SnGeSe2, sheet by PW91 (remark: doubtful: the k-points may have missed a band edge, or a crossing of bands) => ionization energy 4.82 eV
V10Sn3Si3 (P-62m) by SevenNet-0 (machine-learned potential) => atomic volume 15.2 Å^3/atom
HfMo$_{2}$ (Fd$\bar{3}$m), under uniaxial strain of +1% in the [110] direction, other dimensions fixed by SevenNet-0 (machine-learned potential) => strain energy E$_{s}$ 1.451 meV atom⁻¹, axial stress under uniaxial loading (tensile positive) 2.534 GPa
silicon (Ia$\bar{3}$) by DFT-r2SCAN => atomic volume 18.3 Å^3/atom; vs experiment: volume 18.26 Å³/atom (diffraction)
InAl$_{2}$AsBi$_{2}$ (Cm) by PET-MAD-S 1.6 (machine-learned potential) => ΔE$_{f}$ -0.16 eV atom⁻¹
ordered BaHfSe$_{1.5}$Te$_{1.5}$ (P$\bar{6}$m2), at 2 gigapascals by DFT-PBE => lattice parameter along the a axis 7.417 Å, cell parameter along the c axis 6.412 Å, D$_{calc}$ 6.803 g/cm³, mean NN distance 2.934 Å
Sc5AlN6 (P31m) by PET-OMat-S (machine-learned potential) => ΔE$_{f}$ -1.74 eV atom⁻¹
ordered Sn$_{0.75}$Si$_{0.25}$O$_{2}$ (Pmm2) by DFT-PBEsol => ΔE$_{f}$ -1.91 eV atom⁻¹